First-principles data

We ran r2SCAN+rVV10 on tetragonal Li3In3GeTe4Se4 (#81) and found that its formation energy is -0.72 eV atom⁻¹.

We ran r²SCAN on Ag3Po2 (P-421m) and found that its theoretical bandgap energy is 0.00 eV.

We ran r²SCAN on Ni4Cu7Ga (P63) and found that its formation energy is -0.05 eV atom⁻¹.

When 2H-niobium diselenide is calculated with optB88-vdW, the mean atomic volume is 22.2 A^3/atom. Experimentally, NbSe2 (P63/mmc) has a volume of 21.44 Å³/atom (diffraction).

We ran r²SCAN on a neutral oxygen vacancy (VO) in cubic Bi4Ni6O19 (#197) and found that its vacancy-induced Δμ_tot is 0.00 μB.

When hexagonal CsTaMo3Se6S2 (#187) is calculated with r2SCAN+rVV10, the bulk modulus is 34 GPa.

When orthorhombic Cs2In2Al (#71) is calculated with r2SCAN+rVV10, the formation energy is -0.23 eV atom⁻¹.

We ran r2SCAN+rVV10 on cubic ReSeS (rhenium sulfide selenide) (#216) and found that its mean atomic volume is 18.7 A^3/atom.